DFT results

r2SCAN+rVV10 run on ordered W₀.₂₅Mo₀.₇₅Se₀.₂₅Te₁.₇₅ (space group P3m1, trigonal) finished: lattice parameter a = 3.508 Å, length of lattice vector c = 28.14 Å
PBE+D3(BJ) run on 1T-HfS₂ (space group P-3m1, trigonal) finished: lattice parameter a = 3.606 Å, length of lattice vector c = 5.768 Å [experiment: a = 3.635 Å (CdI2 type)]
DFT-LDA run on InGa2AlO6 (space group R3), Sn substituting for In, 1 in 4 finished: lattice parameter a = 5.043 Å, length of lattice vector c = 13.47 Å, mean dopant–neighbour distance over the 6 closest atoms = 2.168 Å, volume change per atom = 0.792 %
DFT (PBE) run on ordered Ge₀.₈Si₀.₂ (space group C2/m, monoclinic) finished: lattice parameter a = 13.37 Å, cell length b = 4.038 Å, length of lattice vector c = 9.869 Å, density = 4.569 g/cm3, average distance from each atom to its closest neighbor = 2.444 Å, conventional unit cell angle β = 119.6 degrees
r2SCAN meta-GGA run on ordered In₀.₂₅Ga₀.₇₅Sb (space group P-43m, cubic), Sn replacing Ga (Sn_Ga), 1 out of 12 finished: lattice parameter a = 6.290 Å, mean dopant–neighbour distance over the 4 closest atoms = 2.866 Å, volume change per atom = 2.366 %
r2SCAN meta-GGA run on rock-salt TiN (space group Fm-3m), C substituting for N, 1 in 16 finished: lattice parameter a = 4.245 Å, mean dopant–neighbour distance over the 6 closest atoms = 2.103 Å, volume change per atom = 0.363 %
r2SCAN meta-GGA run on AgCl, film with its surfaces parallel to the (001) planes, around 11 Å in thickness finished: lattice parameter a = 3.921 Å, average distance from each atom to its closest neighbor = 2.740 Å, distance between the outermost atomic planes = 8.484 Å
r2SCAN meta-GGA run on Li₂CSe₃ (space group P6₃/mcm, hexagonal) finished: lattice parameter a = 6.151 Å, length of lattice vector c = 6.903 Å
r2SCAN meta-GGA run on ordered Sn₀.₅Ge₀.₅ (space group P3m1, trigonal), Mn replacing Sn (Mn_Sn), 1 out of 18 finished: lattice parameter a = 4.296 Å, length of lattice vector c = 7.107 Å, mean dopant–neighbour distance over the 4 closest atoms = 2.510 Å, volume change per atom = -1.600 %
DFT (PBE) run on LiC (space group Immm, orthorhombic), -1.5% biaxial strain in the (100) plane finished: lattice parameter a = 3.655 Å, cell length b = 4.757 Å, length of lattice vector c = 5.286 Å [experiment: LiC (Immm): a = 3.656, b = 4.834, c = 5.442 Å (single crystal, powder X-ray diffraction, on the paper's own axes)]
DFT (PBEsol) run on Hf4Se4Te3S, sheet finished: lattice parameter a = 7.502 Å, average distance from each atom to its closest neighbor = 2.656 Å, distance between the outermost atomic planes = 3.404 Å, average distance between Hf and its 6 nearest neighbours = 2.716 Å
DFT (PBE) run on BaTiO₃ (space group Amm2, orthorhombic), F replacing O (F_O) (next to 2 Ti), 1 out of 18 finished: lattice parameter a = 4.063 Å, cell length b = 5.707 Å, length of lattice vector c = 5.715 Å, mean dopant–neighbour distance over the 2 closest atoms = 2.168 Å, volume change per atom = -1.739 %
r2SCAN meta-GGA run on Hg₃Al₂S₆ (space group R3, rhombohedral) finished: lattice parameter a = 6.993 Å, length of lattice vector c = 19.14 Å
r2SCAN meta-GGA run on CoAl₃ (space group P4/mmm, tetragonal) finished: lattice parameter a = 2.731 Å, length of lattice vector c = 7.397 Å
DFT (PBE) run on B2 NiGa, In replacing Ga (In_Ga), 1 out of 16 finished: lattice parameter a = 2.937 Å, mean dopant–neighbour distance over the 8 closest atoms = 2.636 Å, volume change per atom = 1.672 %
DFT (PBEsol) run on Cs₂MnF₆ (space group Fm-3m, cubic) finished: lattice parameter a = 8.887 Å [experiment: a = 8.92 Å (K2PtCl6 type)]
DFT (PBEsol) run on bcc Fe (space group Im-3m, cubic), substitutional Mn (Mn_Fe), 1 out of 32 finished: lattice parameter a = 2.787 Å, mean dopant–neighbour distance over the 8 closest atoms = 2.405 Å, volume change per atom = -0.009 %
r2SCAN meta-GGA run on Co₃NiSi₈ (space group Pm-3m, cubic), Ga replacing Si (Ga_Si), 1 out of 16 finished: lattice parameter a = 5.341 Å, mean dopant–neighbour distance over the 4 closest atoms = 2.365 Å, volume change per atom = 1.065 %
DFT (PBE) run on chalcopyrite CuAlS₂ finished: lattice parameter a = 5.348 Å, length of lattice vector c = 10.57 Å, density = 3.397 g/cm3, average distance from each atom to its closest neighbor = 2.296 Å, minimum interatomic distance = 2.285 Å [experiment: a = 5.323 Å, density = 3.47 g/cm³ (chalcopyrite)]
DFT (PBE) run on Rh₂S₃ (space group R-3c, rhombohedral) finished: lattice parameter a = 6.006 Å, length of lattice vector c = 15.88 Å, density = 6.063 g/cm3, average distance from each atom to its closest neighbor = 2.361 Å, minimum interatomic distance = 2.361 Å [experiment: Rh2S3 (orthorhombic, Pbcn): density = 6.4 g/cm³]
DFT (PBEsol) run on CoNiGeSi (space group Pmc2₁, orthorhombic) finished: lattice parameter a = 3.208 Å, cell length b = 5.825 Å, length of lattice vector c = 5.243 Å, density = 7.401 g/cm3, average distance from each atom to its closest neighbor = 2.283 Å, minimum interatomic distance = 2.271 Å
DFT (PBE) run on MgAg₂Al (space group Fm-3m, cubic), Au replacing Ag (Au_Ag), 1 out of 16 finished: lattice parameter a = 6.519 Å, mean dopant–neighbour distance over the 8 closest atoms = 2.797 Å, volume change per atom = -0.038 %
DFT (PBE) run on Sn3SiC4 (space group Amm2), B substituting for Si, 16.7% B finished: lattice parameter a = 3.458 Å, cell length b = 6.913 Å, length of lattice vector c = 9.819 Å, mean dopant–neighbour distance over the 4 closest atoms = 1.847 Å, volume change per atom = -1.061 %
DFT (PBE) run on hcp Ag (space group P6₃/mmc, hexagonal) finished: lattice parameter a = 2.939 Å, length of lattice vector c = 4.785 Å, density = 10.01 g/cm3, average distance from each atom to its closest neighbor = 2.933 Å, minimum interatomic distance = 2.933 Å [experiment: a = 2.93, c = 4.79 Å (diffraction); Ag (cubic, Fm-3m): density = 10.49 g/cm³]